Calculated properties

[r2SCAN] NaLuO2 [I41/amd]: computed band gap = 4.60 eV
[r2SCAN] Cs2ZnSnTe4 [I-42m]: computed band gap = 1.17 eV
[r2SCAN+U+rVV10] CsMo2I2Br5 [I-42d]: computed band gap = 2.14 eV
[DD-r2SCANH with spin-orbit coupling] caesium hexachlorotantalate [C2/c]: computed band gap = 5.31 eV
[PBE] 1T-platinum ditelluride: computed band gap = 0.00 eV; vs measured: PtTe2 (layered 1T, P-3m1): band gap 0.5 eV (monolayer, scanning tunneling spectroscopy)
[HSE06] RbAu3S2 [P-3m1]: computed band gap = 2.61 eV
[DD-RSH-CAM with spin-orbit coupling] chalcopyrite BeGeP2: computed band gap = 1.66 eV
[r2SCAN] CsAsTeO6 [P4_122]: computed band gap = 0.93 eV
[PBE] CsCaBr2Cl [Cmcm]: computed band gap = 4.62 eV
[HSE06] caesium cadmium nitrite [R3]: computed band gap = 4.31 eV
[HSE06] hexagonal triberyllium dinitride: computed band gap = 4.65 eV; vs measured: Be3N2 (Ia-3): band gap 3.8 eV (film, ellipsometry)
[r2SCAN] HgPdS2 [C2/m]: computed band gap = 1.10 eV